DFT results

crystal & symmetry & case & functional & remark & result & lab value \\
\hline
SnSi$_{3}$Ge$_{4}$ & Pmm2, no. 25 & ε$_{biax}$ = -3% in the (001) plane & SCAN & - & calculated band gap 0.16 eV & - \\
LaH$_{2}$F & P6/mmm, no. 191 & uniaxial strain ε = +2% along [11-20] & GW (G₀W₀@PBE) & - & calculated band gap 3.58 eV & - \\
BaSrZrHfO$_{6}$ & Pmmm, no. 47 & - & SevenNet-l3i5+D3(BJ) (machine-learned potential) & - & volume 14.6 Å³/atom & - \\
Mg$_{2}$SbBr & P-6m2, no. 187 & - & PBEsol & doubtful: the gap is so narrow that the bands may be inverted & mean electron mass 0.18 m_e & - \\
Au$_{3}$CuIn$_{4}$ & P2/m, no. 10 & - & PET-MAD-S 1.6 (machine-learned potential) & doubtful: it relaxed to a cell whose proportions differ from the given one's by over 8% & volume 21.2 Å³/atom & - \\
GeSi$_{2}$N$_{4}$ & P2$_{1}$/m, no. 11 & +4.5% [010]/[100] shear strain & PET-OMat-S (machine-learned potential) & - & energy relative to the unstrained cell 5.881 meV/atom; shear stress 3.765 GPa & - \\
cubic cesium trichlorogermanate & - & - & PBEsol & - & volume 28.1 Å³/atom & - \\
SbNbTe$_{4}$ & - & free-standing 2D crystal, uniaxially strained in-plane by +2%, normal to a shortest lattice vector & LDA & - & work function 4.69 eV & - \\
NbSSe & - & free-standing 2D crystal & PBEsol & - & density of states within about 0.2 eV of the Fermi level 0.918 states/eV per atom; mean in-plane Young's modulus of the sheet 90.36 N/m & - \\
CdI$_{2}$ (cadmium diiodide) & - & free-standing 2D crystal & MS2 & - & electron affinity 3.70 eV & - \\
GeBi$_{2}$SeTe$_{3}$ & Imm2, no. 44 & - & PET-OMAD-S (machine-learned potential) & - & volume 31.6 Å³/atom & - \\
Au$_{2}$Al$_{5}$ & I4/mmm, no. 139 & P = 8 GPa & PBE & - & density of states within about 0.2 eV of the Fermi level 0.327 states/eV per atom & - \\
WC (tungsten monocarbide) & R3m, no. 160 & - & LDA & - & density of states within about 0.2 eV of the Fermi level 0.427 states/eV per atom; mean Fermi velocity 4.438 10⁵ m/s & - \\
MgGeO$_{3}$ (magnesium metagermanate) & C2/m, no. 12 & lattice parameters set to MgSiO$_{3}$ values & MACE-MPA-0 (machine-learned potential) & - & shear modulus (Hill average) 73.13 GPa; Young's modulus (Hill average) 191.6 GPa; Poisson's ratio (Hill average) 0.310; longitudinal speed of sound in a polycrystal 7.580 km/s; transverse speed of sound in a polycrystal 3.979 km/s; elastic Debye temperature 606.6 K & unstrained MgGeO3 (ilmenite structure, R-3): longitudinal speed of sound = 7.97 km/s (polycrystal), transverse speed of sound = 4.21 km/s (polycrystal) \\
CaCdSi$_{2}$O$_{6}$ & C2/c, no. 15 & - & r2SCAN & - & mean distance from the Cd site to its 6 nearest neighbours 2.273 Å & - \\
SnSiO$_{4}$ & P-6m2, no. 187 & lattice parameters set to GeSiO$_{4}$ values & HSE06 & - & calculated smallest direct gap 6.068 eV & - \\
Pb$_{2}$ZrTiO$_{6}$ (lead zirconate titanate 50/50) & Imm2, no. 44 & - & PBE & - & calculated smallest direct gap 2.809 eV & - \\
TiWN & P3m1, no. 156 & - & SevenNet-0 (machine-learned potential) & - & bulk modulus 284 GPa & - \\
Ga$_{5}$P$_{2}$As$_{2}$Sb & R3m, no. 160 & ε$_{biax}$ = +3% in the (0001) plane & PBE & - & volume 24.9 Å³/atom & - \\
huntite-type LaFe$_{3}$B$_{4}$O$_{12}$ & - & ε$_{biax}$ = +1.5% in the (0001) plane & rSCAN & not the ground state & largest spin moment on one atom 4.184 μB & - \\
VSe & Cmcm & at 4 GPa & LDA & - & largest spin moment on one atom 2.373 μB & - \\
Ti (titanium) & Fm-3m, no. 225 & - & PET-MAD-S 1.6 (machine-learned potential) & - & volume 17.7 Å³/atom & Ti (P63/mmc): volume = 17.66 Å³/atom (diffraction) \\
ilmenite-type manganese metagermanate & R-3, no. 148 & - & r2SCAN & - & volume 10.4 Å³/atom & MnGeO3 (Pbca): volume = 12.07 Å³/atom (diffraction) \\
MoSTe & R3m, no. 160 & - & HSEsol & - & calculated band gap 0.75 eV & - \\
MgZn$_{2}$O$_{3}$ & P-3m1, no. 164 & - & r2SCAN+rVV10 & doubtful: it includes the strain energy of another functional's geometry & energy relative to the P2/m order 1.527 meV/atom & - \\
InGa$_{2}$PSb$_{2}$ & Imm2, no. 44 & +2.4% strain along the [100] axis, no transverse cell relaxation & SevenNet-0 (machine-learned potential) & - & energy relative to the unstrained cell 3.311 meV/atom; uniaxial stress, positive in tension 1.482 GPa & - \\
WMoO$_{6}$ & P4mm, no. 99 & P = 6 GPa & PBE & - & lowest optical phonon at the zone centre (negative if imaginary) -641.6 cm⁻¹ & - \\
InAlNSb & Pm, no. 6 & ε$_{biax}$ = +0.8% in the (001) plane & PBE+D3(BJ) & - & density of states within about 0.2 eV of the Fermi level 0.283 states/eV per atom; energy relative to the unstrained cell 1.143 meV/atom; mean in-plane stress, positive in tension 1.218 GPa & - \\
cubic perovskite yttrium monoaluminate & - & - & PBEsol & - & calculated band gap 2.82 eV & - \\
Na2ZnO2 & Ibam & - & PBE & - & mean electron mass 0.29 m_e & - \\
Zr$_{2}$Al & I4/mcm, no. 140 & ε$_{biax}$ = -1% in the (001) plane & r2SCAN & - & lattice constant a 6.750 Å; lattice constant c 5.472 Å; density 5.580 g/cm³; mean distance to the nearest neighbour 2.840 Å; shortest distance from Zr to its first shell of neighbours 2.892 Å; longest distance from Zr to its first shell of neighbours 2.907 Å & unstrained Zr2Al (I4/mcm): a = 6.854, c = 5.501 Å (powder, X-ray diffraction); unstrained Zr2Al (phase not stated): density = 5.654 g/cm³ (X-ray density) \\
WMo$_{3}$ & R-3m, no. 166 & - & MACE-MPA-0 (machine-learned potential) & - & volume 15.8 Å³/atom & - \\